Q: What does r2SCAN meta-GGA give for the RuZr6O(213) surface (space group P-1)?
A: The vacuum work function is 3.42 eV.

Q: What does r2SCAN meta-GGA give for VMgO3 (space group Cmcm)?
A: The ⟨γ⟩_Wulff is 0.85 J/m^2, the equilibrium crystal shape (ECS) flatness is 1.06, the Wulff shape elongation is 1.02, the equilibrium morphology sphericity is 0.90 and the formation energy ΔEf for a 5 nm crystallite is -2.716 eV/atom.

Task: estimate the r2SCAN+U result for MoCrCa2O6 (space group C2/m).
Answer: bulk modulus K 182 GPa

Task: estimate the HSE06 hybrid DFT result for Mg8ZnN6 (space group P63/mcm).
Answer: theoretical band gap 2.20 eV

Q: What does r2SCAN meta-GGA give for Zr2NiGe2 (space group C2/m)?
A: The E_f is -0.84 eV/atom.

Q: What does r2SCAN meta-GGA give for Y2InGaGe (space group Pmc21)?
A: The mean formation energy of a set of vacancies is 1.54 eV.

Task: estimate the r2SCAN meta-GGA result for SnPtTe (space group P2_13).
Answer: V/N 23.4 A^3/atom

Q: What does r2SCAN meta-GGA give for the Ir8Fe3(113) surface (space group C2/m)?
A: The vacuum work function is 5.22 eV.

Q: What does r2SCAN+rVV10 give for CuLaI (space group P-3m1)?
A: The V/N is 30.5 A^3/atom.

Task: estimate the r2SCAN meta-GGA result for RbTiNbO5 (space group Pnma).
Answer: E_f -2.98 eV/atom

Task: estimate the r2SCAN meta-GGA result for the Nb2Ba3O7(001) surface (space group I4/mmm).
Answer: vacuum work function 1.96 eV

Q: What does a Pourbaix diagram (r2SCAN, with tabulated energies of ions and oxides) give for Ruddlesden-Popper Fe2Sr3O7 (pH: 7)?
A: The Pourbaix decomposition energy at pH 7 and 0 V is 0.53 eV/atom, the atomic fraction lost to dissolution or gas evolution at pH 7 and 0 V (excluding O and H) is 100 % and the volume of O-bearing solid corrosion products normalized to the volume of material consumed (pH 7, 0 V) is 0.0.